Simulation summary

Compound & Symmetry & Method & Remark & Result & experiment \\
\hline
RbB3H8 & Cmcm, no. 63 & r2SCAN with spin–orbit coupling & - & SOC-induced valence-band spin splitting 0.00 meV; VB spin-splitting coefficient α 0.00 eV Å; conduction-band spin splitting Δ_c 0.00 meV; k-linear conduction-band spin-splitting coefficient 0.00 eV Å & - \\
B11 TiAg & P4/nmm, no. 129 & DFT-r2SCAN & - & mean atomic volume 17 Å³ per atom & TiAg (P4/mmm): volume = 17.17 Å³/atom (diffraction) \\
Fe3Sb2O4Br4 & Cmce, no. 64 & r2SCAN+U+rVV10 & - & ρ_calc 4.68 g/cm^3 & - \\
Li(NH3)2Cl & C2/c, no. 15 & r2SCAN+rVV10 & - & splitting of the top two valence bands 0.00 eV & - \\
NbPdAl & I4mm, no. 107 & DFT-r2SCAN & - & absolute value of the nuclear quadrupole coupling constant of palladium 0.811 MHz; frequency of the uppermost Pd NQR line 0.243 MHz; principal component of the electric field gradient at the aluminum site -0.90 ×10²¹ V/m²; asymmetry parameter of the electric field gradient at Al 0.00; absolute value of the nuclear quadrupole coupling constant of aluminum 3.19 MHz; frequency of the uppermost Al NQR line 0.957 MHz & - \\
K3ZnFe2F9 & C2, no. 5 & r2SCAN+U & - & net spin moment 0.0 μ_B/atom & - \\
V3S4 & P63/m & DFT-HSE06 & - & effective mass of electrons 2.80 m0 & - \\
scheelite-type barium molybdate & - & DFT-r2SCAN & - & splitting of the top two valence bands 0.00 eV & - \\
Mn7(HPO4)4(PO4)2 & P-1, no. 2 & r2SCAN+U & - & net spin moment 0.1 μ_B/atom & - \\
YPdSi2 & Cmcm, no. 63 & DFT-r2SCAN & - & Fermi-level DOS projected onto Y 4d orbitals (per eV per Y atom) 0.51; Fermi-level DOS projected onto Pd 4d orbitals (per eV per Pd atom) 0.15; Fermi-level DOS projected onto Si 3p orbitals (per eV per Si atom) 0.21 & - \\
BaPd2Al & Pmmn, no. 59 & DFT-r2SCAN & - & stiffness coefficient c11 112 GPa; stiffness coefficient c12 34.3 GPa; stiffness coefficient c13 35.6 GPa; stiffness coefficient c22 89.9 GPa; stiffness coefficient c23 42.9 GPa; stiffness coefficient c33 72.5 GPa & - \\
Ni4Sb3Se5 & R3, no. 146 & DFT-r2SCAN & - & first-neighbor distance r(Ni–Se) 2.44 Å; first-neighbor distance r(Ni–Sb) 2.55 Å & - \\
MnScCr2Se6 & R3 & DFT-HSE06 & - & calculated bandgap 0.0 eV & - \\
Cs2GeOSeS & C2/m, no. 12 & r2SCAN+rVV10 & - & absolute value of the nuclear quadrupole coupling constant of oxygen 5.79 MHz; frequency of the uppermost O NQR line 1.56 MHz; principal component of the electric field gradient at the selenium site 37.1 ×10²¹ V/m²; asymmetry parameter of the electric field gradient at Se 0.12; principal component of the electric field gradient at the sulfur site 15.8 ×10²¹ V/m²; asymmetry parameter of the electric field gradient at S 0.15 & - \\
C16H11NO3 & P-1, no. 2 & r2SCAN+rVV10 & - & mean Bader charge on carbon atoms 0.21 e; mean Bader charge on hydrogen atoms 0.12 e; mean Bader charge on oxygen atoms -1.13 e; mean Bader charge on nitrogen atoms -1.35 e & - \\
CrAu6In & P4/mmm, no. 123 & DFT-r2SCAN & - & mean atomic volume 18 Å³ per atom & - \\
Mg3MnAu4 & P4/mmm & DFT-r2SCAN & - & bare plasma frequency ω_pl 7.46 eV; rms electron group velocity at E_F 11.0 ×10⁵ m/s; product of electrical resistivity ρ and carrier mean free path λ 10.4 ×10⁻¹⁶ Ω m²; minimum plasma frequency 7.29 eV; maximum plasma frequency 7.55 eV; ρλ product along the best axis 9.96 ×10⁻¹⁶ Ω m² & - \\
Y3Ir2Au & P4/mmm, no. 123 & DFT-r2SCAN & - & ε_2 at 0.5 eV excluding the intraband (Drude) term 73; ε_2 at 0.75 eV excluding the intraband (Drude) term 42; ε_2 at 1 eV excluding the intraband (Drude) term 31; ε_2 at 1.25 eV excluding the intraband (Drude) term 22; ε_2 at 1.5 eV excluding the intraband (Drude) term 16; ε_2 at 2 eV excluding the intraband (Drude) term 9.0 & - \\
C13H15N3O2S & P-1, no. 2 & r2SCAN+rVV10 & - & ratio of bulk to shear moduli (K/G) 2.43; P-wave velocity V_P 3.95 km/s; shear sound velocity 2.04 km/s; mean sound velocity v_m 2.28 km/s; Debye temperature 323 K; amorphous limit of the lattice thermal conductivity 1.0 W m-1 K-1 & - \\
TiTa2Ru5B2 & P4/mbm, no. 127 & DFT-r2SCAN & - & mean Bader basin volume V_Bader of Ti 8.7 Å3; mean Bader basin volume V_Bader of Ta 13.0 Å3; mean Bader basin volume V_Bader of Ru 16.0 Å3; mean Bader basin volume V_Bader of B 7.2 Å3 & - \\
SrPd3Bi2 & C2/m, no. 12 & DFT-r2SCAN & - & bare Drude plasma energy 3.81 eV; lowest of the three principal unscreened plasma energies 2.91 eV; lowest bulk plasmon energy 11.04 eV; plasmonic quality factor −ε_1/ε_2 at 633 nm 0.11; percentage of solar radiation absorbed by an opaque slab 44 %; visible light transmittance of a 10 nm film 33 % & - \\
ZrTaAu & P4/nmm, no. 129 & DFT-r2SCAN & - & principal component of the electric field gradient at the zirconium site -0.70 ×10²¹ V/m²; asymmetry parameter of the electric field gradient at Zr 0.00; absolute value of the nuclear quadrupole coupling constant of zirconium 2.98 MHz; frequency of the uppermost Zr NQR line 0.893 MHz; principal component of the electric field gradient at the tantalum site 17.8 ×10²¹ V/m²; asymmetry parameter of the electric field gradient at Ta 0.00 & - \\
Ni2PdZn8 & C2/m, no. 12 & DFT-r2SCAN & - & bare plasma frequency ω_pl 6.04 eV; rms electron group velocity at E_F 8.49 ×10⁵ m/s; product of electrical resistivity ρ and carrier mean free path λ 11.9 ×10⁻¹⁶ Ω m²; minimum plasma frequency 5.25 eV; maximum plasma frequency 6.79 eV; ρλ product along the best axis 9.85 ×10⁻¹⁶ Ω m² & - \\
YHf2Ir3 & P4/mmm, no. 123 & DFT-r2SCAN & - & bulk modulus B 176 GPa & - \\
FeRh2Cu2 & R-3m, no. 166 & DFT-r2SCAN & - & real dielectric function ε_1(633 nm) -2.0; Im(ε) at 633 nm 28 & - \\
KTmSe2 & R-3m, no. 166 & DFT-HSE06 & 4f levels left out & calculated bandgap 2.8 eV & - \\
YPaSe4 & C2/m & r2SCAN+rVV10 & - & first-neighbor distance r(Pa–Se) 2.73 Å; first-neighbor distance r(Y–Se) 2.85 Å & - \\
Fe2Si & Cmcm & DFT-HSE06 & - & calculated bandgap 0.0 eV & - \\
Na2Tc3O7 & P-1, no. 2 & DFT-r2SCAN & - & E_hull 17 meV per atom; crystal binding energy relative to isolated atoms 5.13 eV/atom; ρ_calc 5.08 g/cm^3 & - \\
NaBiWO4(SeO4) & I-4 & DFT-r2SCAN & - & ratio of bulk to shear moduli (K/G) 2.47; P-wave velocity V_P 4.35 km/s; shear sound velocity 2.23 km/s; mean sound velocity v_m 2.50 km/s; Debye temperature 316 K; amorphous limit of the lattice thermal conductivity 0.89 W m-1 K-1 & - \\
Sr3B6O11F2 & P2_1, no. 4 & DFT-HSE06 & - & calculated lowest direct bandgap 7.24 eV; calculated band gap including spin-orbit coupling 7.24 eV & - \\
TlErMgBr6 & P-31c, no. 163 & r2SCAN+rVV10 & - & splitting of the top two valence bands 0.47 eV & - \\